SevenNet-l3i5 (machine-learned potential) gives Ta2AlTiO8 [I-4] (remark: without LO-TO splitting) a highest zone-center phonon frequency of 729 cm-1.

PET-MAD-S 1.6 (machine-learned potential) gives B1 YS (remark: without LO-TO splitting) a highest zone-center phonon frequency of 284 cm-1.

DFT-PBEsol gives BN [F-43m] (+2% biaxial strain in the (111) plane) (remark: without LO-TO splitting) a highest zone-center phonon frequency of 1044 cm-1. Experimentally, unstrained BN (zinc blende, F-43m) has a highest zone-centre phonon of 1055 cm⁻¹ (UV Raman).

SevenNet-l3i5+D3(BJ) (machine-learned potential) predicts that C5H8Se3 [C2/c] (remark: without LO-TO splitting) has a highest zone-center phonon frequency of 3001 cm-1.

Stillinger-Weber (force field) gives ZnCd3Te4 [R3m] (remark: without LO-TO splitting) a highest zone-center phonon frequency of 261 cm-1.

SevenNet-l3i5 (machine-learned potential) predicts that Hg2Zn2STe3 [R3m] (remark: without LO-TO splitting) has a highest zone-center phonon frequency of 281 cm-1.

MACE-MPA-0+D3(BJ) (machine-learned potential) gives MgHgS2 [C2/c] (remark: without LO-TO splitting) a highest zone-center phonon frequency of 370 cm-1.

DFT-PBEsol gives Pb3Ca [Pm-3m] (-1% isotropic strain within the (001) plane) (remark: without LO-TO splitting) a highest zone-center phonon frequency of 157 cm-1.

MACE-MPA-0 (machine-learned potential) predicts that NiW2Ta3 [Cmmm] (remark: without LO-TO splitting) has a highest zone-center phonon frequency of 168 cm-1.

SG4 gives PbHg2SiP4 [I-4] (remark: without LO-TO splitting) a highest zone-center phonon frequency of 446 cm-1.

DFT-PBEsol predicts that PbSnIn2Pd8Sb4 [Cmmm] (remark: without LO-TO splitting) has a highest zone-center phonon frequency of 189 cm-1.

DFT-PBEsol gives Mg2Li9GeO3 [P-3m1] (remark: without LO-TO splitting) a highest zone-center phonon frequency of 569 cm-1.

MACE-MPA-0 (machine-learned potential) gives Cd7S2Se2Te3 [R-3m] (remark: without LO-TO splitting) a highest zone-center phonon frequency of 214 cm-1.

DFT-HSE06 gives Ag3LaO4 [Pm-3n] (remark: without LO-TO splitting) a highest zone-center phonon frequency of 447 cm-1.

PET-MAD-S 1.6 (machine-learned potential) gives Hg2CdMgS4 [P4mm] (remark: without LO-TO splitting) a highest zone-center phonon frequency of 256 cm-1.

MACE-MPA-0+D3(BJ) (machine-learned potential) gives Hg3BeSe3Te [Amm2] (remark: without LO-TO splitting) a highest zone-center phonon frequency of 396 cm-1.

DFT-PBEsol predicts that AgPd3Hf2 [P4mm] (remark: without LO-TO splitting) has a highest zone-center phonon frequency of 189 cm-1.

PET-MAD-S 1.6 (machine-learned potential) predicts that Mo6PbC3Ge4 [R3m] (remark: without LO-TO splitting) has a highest zone-center phonon frequency of 893 cm-1.

DFT-PBEsol predicts that Li6TeO6 [R-3] (remark: without LO-TO splitting) has a highest zone-center phonon frequency of 680 cm-1.

rVV10 predicts that WMoV2S8 [Pmm2] (remark: without LO-TO splitting) has a highest zone-center phonon frequency of 417 cm-1.

PET-OMat-S (machine-learned potential) predicts that Al3Ni4La2Si [P-4m2] (remark: without LO-TO splitting) has a highest zone-center phonon frequency of 320 cm-1.

DFT-PBEsol gives Ba2Au2Sn [C2/c] (remark: without LO-TO splitting) a highest zone-center phonon frequency of 119 cm-1.

PET-OMat-S (machine-learned potential) gives Ni6Pd2Mn [C2/m] (remark: without LO-TO splitting) a highest zone-center phonon frequency of 261 cm-1.

DFT-PBEsol gives Sc2Sr2O5 [P4/mmm] (remark: without LO-TO splitting) a highest zone-center phonon frequency of 773 cm-1.

DFT-PBEsol predicts that Al4Ni2CuMn [P4/mmm] (remark: without LO-TO splitting) has a highest zone-center phonon frequency of 359 cm-1.

rev-vdW-DF2 predicts that AgCN [P6mm] (remark: without LO-TO splitting) has a highest zone-center phonon frequency of 2244 cm-1. In experiments on AgCN (R3m), the highest zone-centre phonon is 2164 cm⁻¹ (powder, infrared spectroscopy).

DFT-HSE06 predicts that MoRhCoCu [F-43m] (remark: not the ground state; without LO-TO splitting) has a highest zone-center phonon frequency of 219 cm-1.

DFT-PBEsol gives SnTiSr3O7 [I4mm] (remark: without LO-TO splitting) a highest zone-center phonon frequency of 775 cm-1.

DFT-PBEsol gives GaCo2Fe [P4/mmm] (remark: without LO-TO splitting) a highest zone-center phonon frequency of 298 cm-1.

DFT-PBEsol predicts that Ni2Pt3Co2 [I4mm] (remark: without LO-TO splitting) has a highest zone-center phonon frequency of 263 cm-1.

SevenNet-0 (machine-learned potential) predicts that Hf2AgCuK2Se6 [Amm2] (remark: without LO-TO splitting) has a highest zone-center phonon frequency of 186 cm-1.

MACE-MPA-0 (machine-learned potential) gives Cu3Co4Ru [Pmmm] (remark: without LO-TO splitting) a highest zone-center phonon frequency of 239 cm-1.